Simulation summary

* ScBC (space group P6_3/mmc, No. 194): r2SCAN volume 8.9 Å³/atom
* CoAl3 (space group C2/m): r2SCAN formation energy -0.36 eV/atom [observed: CoAl3 (phase not stated): formation enthalpy -36.4 kcal/mol (298 K)]
* ZnGaAlTe4 (space group I-4, No. 82): r2SCAN formation energy -0.52 eV/atom
* In2BiAs (space group I-42d, No. 122): PBEsol volume 32.7 Å³/atom
* UNi2Ge2 (space group I4/mmm, No. 139): r2SCAN volume 16.1 Å³/atom [observed: volume 15.96 Å³/atom (diffraction)]
* Cu2GeO3 (space group Cc, No. 9): r2SCAN energy of the cheapest swap of two unlike atoms 1.16 eV
* Sr3Sn4Sb (space group Cmc2_1, No. 36): r2SCAN+rVV10 magnetic moment 0.00 μB/atom
* Cu16Cd7FeSn8Te16S16 (space group Fmm2, No. 42): r2SCAN+rVV10 density 5.60 g/cm³, energy above competing phases 65 meV/atom, cohesive energy 3.41 eV/atom, states at Fermi level 0.00 per eV per atom
* K2As(0001) surface (space group R-3m, No. 166): r2SCAN+rVV10 surface energy 0.26 J/m2
* YZr4N4(201) surface (space group C2/m, No. 12): r2SCAN+rVV10 surface energy 1.82 J/m2
* Ca2Mn3O8 (space group C2/m, No. 12): r2SCAN+U+rVV10 formation energy -2.43 eV/atom
* CaAcAl(11-24) surface (space group P6_3/mmc, No. 194): r2SCAN work function 2.95 eV